Calculated properties

1. MgHfIr2 in Fm-3m: SOGGA mean atomic volume 16 Å³/atom
2. TaTiAu8 in Cmmm: PBEsol mean atomic volume 17 Å³/atom
3. ZrSn2SiO8 in Cmm2: PET-OMAD-S (machine-learned potential) mean atomic volume 11 Å³/atom
4. VMo in P4/nmm, 2/2 superlattice: r2SCAN mean atomic volume 14 Å³/atom
5. CrCo2In in I4/mmm: PBEsol mean atomic volume 13 Å³/atom
6. Y2GaSi2 in C2/m: AM05 mean atomic volume 20 Å³/atom
7. Ir2PdIn2Ga in I4mm: MS0 mean atomic volume 16 Å³/atom
8. MgNiO2 in Pmmm, -1.5% uniaxial strain along [001]: rigid-ion Morse (force field) mean atomic volume 9 Å³/atom
9. CaCuTeF in P4/nmm: LDA mean atomic volume 17 Å³/atom
10. wurtzite CdS, under uniaxial strain of -1% in the [0001] direction: PET-OMat-S (machine-learned potential) mean atomic volume 26 Å³/atom; vs measured: unstrained CdS (P63mc): volume = 25.12 Å³/atom (diffraction)
11. Li2Al2SiGe in P-4m2: PBEsol mean atomic volume 17 Å³/atom
12. WSSe in R3m, biaxially strained by +1% in the (0001) plane: r2SCAN+D3(BJ) mean atomic volume 19 Å³/atom
13. LaPtNiZn in R3m: LDA mean atomic volume 18 Å³/atom
14. KGaO2 in P63/mmc: r2SCAN mean atomic volume 12 Å³/atom; vs measured: KGaO2 (Pbca): volume = 15.07 Å³/atom (diffraction)
15. Co3NiSi4 in R3: GFN1-xTB (tight binding) mean atomic volume 12 Å³/atom
16. PbO2 in Pnma: r2SCAN+rVV10 mean atomic volume 13 Å³/atom; vs measured: PbO2 (P42/mnm): volume = 13.88 Å³/atom (diffraction)
17. Bi2Sn3P6 in R3m: r2SCAN+SOC mean atomic volume 23 Å³/atom
18. WNb2Mo3 in Amm2: r2SCAN mean atomic volume 16 Å³/atom
19. KBr2 in C2/m: PBEsol mean atomic volume 41 Å³/atom
20. NbCo4Al in F-43m, under uniaxial strain of -0.75% in the [001] direction: PBEsol mean atomic volume 12 Å³/atom
21. SrIrRhO6 in P312: AM05 mean atomic volume 14 Å³/atom
22. Mg2Nb2O7 in C2/m: PBEsol mean atomic volume 13 Å³/atom
23. LaZnAl in Ima2: r2SCAN mean atomic volume 23 Å³/atom
24. InAl3Bi4 in P3m1: SevenNet-l3i5 (machine-learned potential) mean atomic volume 35 Å³/atom